Simulation summary

- Ir8Mg, (110) slab, about 12 Å thick ({100} on the underlying cubic axes), with Co for the outermost Ir: HISS D(E) averaged from about 0.2 eV below to about 0.2 eV above EF 0.249 states/eV per atom, spin polarization ratio near the Fermi energy 21.45 %, maximum site-projected spin moment 2.433 Bohr magnetons
- rhombohedral NbBiBa2O6 in R3, neutral Ba_i defect, 30-atom cell: r²SCAN calculated widest DOS gap near the Fermi level EF 2.298 eV, calculated gap between the highest occupied and lowest unoccupied levels 0.242 eV; vs experimental value: NbBiBa2O6 (double perovskite, R-3): band gap = 2.8 eV (film, 300 K, UV-vis-NIR absorption)
- tetragonal Ru3WSi2 in P4/mmm, neutral V_Ru defect (13-fold site), 24-atom cell, from the pure elements: BLYP (remark: doubtful: it includes the strain energy of another functional's geometry) formation enthalpy 1.39 eV
- CoCuS2, (11-20) slab, about 12 Å thick (on the ordered crystal's own axes), with Ni for the outermost Co: HSEsol (remark: doubtful: this k-mesh is coarse for a metal) electron work function 5.79 eV
- tetragonal Bi2LaO4I in P4/mmm, Sn_Bi defect, 1 in 8: r²SCAN lattice parameter a 4.001 Å, cell parameter along the c axis 9.747 Å, mean dopant–neighbour distance over the 4 closest atoms 2.155 Å, change in average atomic volume -0.818 %
- Ti2SnN in P63/mmc, (11-20) surface, 7.8 Å film: HSE03 electron work function 3.63 eV
- monoclinic RhCoTi in P2/c: GGA-PBEsol ΔHf -0.48 eV per atom
- YSc5InN7 in Cm, S substituting for N (site 3 of 7), 1 in 28: r²SCAN calculated widest DOS gap near the Fermi level EF 0.959 eV, calculated gap between the highest occupied and lowest unoccupied levels 0.000 eV
- orthorhombic Sn2Al2La3 (100) surface in Immm, 8.8 Å film: GGA-PBEsol surface energy per unit area 1.09 J m-2
- rhombohedral FeBi2TiO6 in R3, neutral V_Bi defect (site 2 of 2), 30-atom cell: PBEsol+DMFT highest long-lived on-site d-electron moment in the paramagnetic (PM) phase 4.713 Bohr magnetons, maximum equal-time d-shell moment 4.741 Bohr magnetons
- tetragonal Ga2ZnIr4Fe in P4/mmm, neutral Fe_Ir defect, 32-atom cell: optPBE-vdW D(E) averaged from about 0.4 eV below to about 0.4 eV above EF 0.430 states/eV per atom, spin polarization ratio near the Fermi energy -18.21 %, net spin magnetization integrated over the cell 17.82 Bohr magnetons, maximum site-projected spin moment 3.079 Bohr magnetons
- tetragonal SnRh6Mo in P4/mmm, Bi_Sn defect, 1 in 4: GGA-PBEsol substitution energy E_sub 1.25 eV
- TiCo8 in I4/mmm, (100) surface, 11.2 Å film: r²SCAN (remark: doubtful) net magnetization 1.42 μB per atom
- tetragonal Zn2SrGe2 in P4/nmm: r2SCAN+SOC ΔHf -0.42 eV per atom
- tetragonal BZrN2Cl (100) surface in I-4m2, 5.9 Å film: r²SCAN mean distance to the closest neighbouring atom 1.743 Å, height difference between the highest and lowest nuclei in the film 4.862 Å, shortest nearest-neighbor distance 1.293 Å
- monoclinic Mo2Hg2O7 in P2/c, Cd_Hg defect, 1 in 8: GGA-PBEsol substitution energy E_sub -0.64 eV
- orthorhombic PdLa2As in Cmcm: HSEsol calculated E_gap 0.00 eV
- orthorhombic RhTaGe (010) surface in Pnma, 7.7 Å film: GGA-PBEsol surface energy per unit area 2.64 J m-2
- monoclinic Co2Fe8Si (100) surface in C2/m, 20.6 Å film: HISS (remark: doubtful: it includes the strain energy of another functional's geometry) surface energy per unit area 2.22 J m-2
- tetragonal ZnZr2Y (110) surface in P4mm, 9.3 Å film: BEEF-vdW (remark: doubtful: it includes the strain energy of another functional's geometry) surface energy per unit area 1.29 J m-2
- chalcopyrite AlCuS2, Ge_Cu defect, 1 in 10: GGA-PBEsol (remark: doubtful: the moment doesn't fit the electron count, so bands are partly filled on this k-mesh) net spin magnetization integrated over the cell 0.852 Bohr magnetons, maximum site-projected spin moment 0.166 Bohr magnetons
- FrCuCl3 in C2/c, neutral Cu vacancy, 30-atom cell: r²SCAN net spin magnetization integrated over the cell 7 Bohr magnetons, maximum site-projected spin moment 0.783 Bohr magnetons
- cubic ZnAuGe in F-43m: HSE (remark: doubtful: it includes the strain energy of another functional's geometry) ΔHf -0.06 eV per atom
- hexagonal GaRu3 in P6_3/mmc: GGA-PBEsol calculated E_gap 0.00 eV
- CaIrGa3 in I4mm, neutral Ga vacancy (5-fold site), 25-atom cell, from the pure elements: optB88-vdW (remark: doubtful: it includes the strain energy of another functional's geometry) formation enthalpy 1.18 eV
- tetragonal TiSc4N4 (100) surface in I4/m, 10.4 Å film: WC (remark: doubtful: it includes the strain energy of another functional's geometry) surface energy per unit area 2.09 J m-2
- CoAg2Cu in Pmm2: r2SCAN+rVV10 (remark: doubtful: the cells may be in different spin or electronic states, so their differences needn't come from the stated change) D(E) averaged from about 0.4 eV below to about 0.4 eV above EF 0.463 states/eV per atom, spin polarization ratio near the Fermi energy -37.59 %
- CuRuCaSi2, (100) slab, about 8 Å thick, with Sr for the outermost Ca: BLYP D(E) averaged from about 0.2 eV below to about 0.2 eV above EF 0.584 states/eV per atom
- GaAl3As4 in Cm, neutral Al-on-As antisite (site 1 of 8), 32-atom cell: r2SCAN+D4 calculated gap between the highest occupied and lowest unoccupied levels 0.000 eV
- rhombohedral Ti8C5 in R-3m, Si_C defect (site 3 of 3), 1 in 10: GGA-PBEsol (remark: doubtful: the average over energy may be far from the value at the Fermi level itself, and can even change the other way) D(E) averaged from about 0.4 eV below to about 0.4 eV above EF 0.540 states/eV per atom
- monoclinic Pd4TiHf2As4 in Pm, Te_As defect (next to 2 Hf, 4 Pd and 1 Ti), 1 in 16: r2SCAN+SOC calculated gap between the highest occupied and lowest unoccupied levels 0.000 eV
- orthorhombic Zn2Hg2CdSe5 (010) surface in Imm2, 8.3 Å film: DFT-LDA calculated E_gap 0.85 eV